compound  symmetry  system  expt.  functional  remark  result
Ga$_{3}$Al$_{3}$P$_{4}$Sb$_{2}$  No. 25  substitutional Te on the Sb site (next to 4 Ga), 1 out of 4  -  PET-MAD-S 1.6 (machine-learned potential)  -  substitution energy -0.2 eV
SnSi$_{2}$  No. 141  -  -  LDA  -  cell volume per atom 19 A^3/atom
MgCu2-type SrAl$_{2}$  No. 227  neutral Sr vacancy, 48-atom host supercell  -  r²SCAN  -  average outward displacement of the defect's nearest neighbors -0.021 Å; maximum displacement of a host atom from its unrelaxed position 0.188 Å
Hf$_{2}$SnSiO$_{8}$  No. 119  substitutional B on the Si site, 1 out of 4  -  GGA-PBE  doubtful: the moment doesn't fit the electron count, so bands are partly filled on this k-mesh  total spin magnetic moment of the cell 0.557 Bohr magnetons; largest local magnetic moment (spin contribution) 0.091 Bohr magnetons
BaTiSO$_{2}$  No. 123  -  -  TPSS  doubtful: it includes the strain energy of another functional's geometry  ΔH$_{mix}$ relative to BaTiO$_{3}$ (Pm-3m) and BaTiS$_{3}$ (Pm-3m) 241.3 meV per atom
CoNiSi$_{4}$  No. 166  -  -  SevenNet-l3i5 (machine-learned potential)  -  cell volume per atom 13 A^3/atom
ordered Hf$_{0.25}$Ti$_{0.75}$O$_{2}$  No. 71  -  -  GGA-PBE  -  ΔH$_{f}$ -3.1 eV/atom
B1 InN  -  neutral interstitial N, 32-atom host supercell  -  GGA-PBE  doubtful  density of electronic states g(E) within roughly 0.4 eV on either side of the Fermi level 0.133 states/eV per atom
(11-20)-oriented ZnSiN$_{2}$ surface  No. 156  film 4.6 angstroms in thickness  -  PW91  -  ionization potential 5.6 eV
2H-SnS$_{2}$  No. 164  2D sheet, 2 layers thick  SnS2 (P-3m1): electron affinity 4.2 eV  rev-vdW-DF2  -  electron affinity 5.5 eV
K2PtCl6-type Rb$_{2}$ZrCl$_{6}$  -  -  volume 29.29 Å³/atom (diffraction)  r²SCAN  -  cell volume per atom 30 A^3/atom
Al$_{5}$GaN$_{6}$  -  (10-10) surface slab, thickness ≈ 9 Å, indexed as {11-20} in the underlying hexagonal cell  -  GGA-PBEsol  -  calculated energy gap 2.8 eV
BaSrAl$_{4}$Ga$_{4}$  No. 12  -  -  GGA-PBE  -  cell volume per atom 22 A^3/atom
Hf$_{2}$ZrTiS$_{8}$  No. 10  neutral S vacancy (next to 2 Hf and 1 Zr), pure-element reservoirs, 24-atom supercell  -  vdW-DF2  doubtful: it includes the strain energy of another functional's geometry  defect formation enthalpy ΔH$_{f}$ 3.7 eV
r-BN  -  -  formation enthalpy -247.6 kJ/mol (r-BN (rhombohedral), 298 K, derived from measured w-BN to r-BN transformation enthalpy, transformation enthalpy calorimetry)  LDA  -  ΔH$_{f}$ -1.5 eV/atom
ordered Cd$_{0.4}$Zn$_{0.6}$S  No. 8  neutral interstitial Cd, pure-element reservoirs, 30-atom supercell  -  LDA  doubtful: it includes the strain energy of another functional's geometry  defect formation enthalpy ΔH$_{f}$ 2.6 eV
Co3Cu2  C2/m  (001) surface, 3.9 Å film  -  GGA-PBE  -  density of electronic states g(E) within roughly 0.2 eV on either side of the Fermi level 1.138 states/eV per atom; spin polarization near E$_{F}$ -70.83 %; largest local magnetic moment (spin contribution) 1.734 Bohr magnetons
(110)-oriented MoB$_{4}$ surface  No. 71  film 10.2 angstroms in thickness  -  GGA-PBE  -  density of electronic states g(E) within roughly 0.2 eV on either side of the Fermi level 0.246 states/eV per atom
GeBi$_{2}$S$_{2}$Te$_{2}$  No. 160  2D sheet, 1L  -  rev-vdW-DF2  -  ΔH$_{f}$ -0.2 eV/atom
In$_{2}$GaAlSbAs$_{3}$  No. 8  -  -  PET-OMAD-S (machine-learned potential)  -  cell volume per atom 27 A^3/atom
(11-20)-oriented TiNbCN surface  No. 160  film 9.2 angstroms in thickness  -  r²SCAN  doubtful  density of electronic states g(E) within roughly 0.2 eV on either side of the Fermi level 0.307 states/eV per atom
Ta$_{2}$NbGe$_{6}$  No. 21  -  -  AM05  doubtful: it includes the strain energy of another functional's geometry  ΔH$_{f}$ -0.4 eV/atom
Al8P4SbAs3  R3m  -  -  SCAN  doubtful: it includes the strain energy of another functional's geometry  ΔH$_{mix}$ relative to Al$_{2}$PAs (R3m) and Al$_{2}$PSb (R3m) 10.28 meV per atom
Pd$_{6}$Si$_{2}$Ge  No. 143  neutral Si vacancy (site 1 of 2), 27-atom host supercell  -  LDA  -  density of electronic states g(E) within roughly 0.4 eV on either side of the Fermi level 0.346 states/eV per atom
AgCuO  P4322  (100) surface, 13.2 Å film  -  HSEsol  -  ionization potential 6.3 eV
ordered Cd$_{0.5}$Mg$_{0.5}$S  No. 156  neutral Cd vacancy, pure-element reservoirs, 36-atom supercell  -  r²SCAN  doubtful: it includes the strain energy of another functional's geometry  defect formation enthalpy ΔH$_{f}$ 4.8 eV
(111)-oriented Ru surface  No. 225  film 4.3 angstroms in thickness  -  GGA-PBE  doubtful: it includes the strain energy of another functional's geometry  γ$_{surf}$ 2.3 J m-2
(010)-oriented TaNbAsP surface  No. 44  film 5.1 angstroms in thickness  -  r²SCAN  -  density of electronic states g(E) within roughly 0.2 eV on either side of the Fermi level 0.806 states/eV per atom
(100)-oriented RuB$_{2}$ surface  No. 59  film 5.7 angstroms in thickness  -  optB88-vdW  -  density of electronic states g(E) within roughly 0.2 eV on either side of the Fermi level 0.363 states/eV per atom
Sc3InGa2N6  Cm  -  -  GGA-PBEsol  -  length of lattice vector a 16.12 Å; unit cell dimension b 3.149 Å; lattice parameter c 5.419 Å
(001)-oriented rock salt ZrN surface  -  film 11.5 angstroms in thickness  -  rSCAN  doubtful: it includes the strain energy of another functional's geometry  γ$_{surf}$ 1.6 J m-2
PbGeAs$_{2}$  No. 8  2D sheet, 2 layers thick  -  MACE-MPA-0+D3(BJ) (machine-learned potential)  -  cleaving energy 0.7 J m-2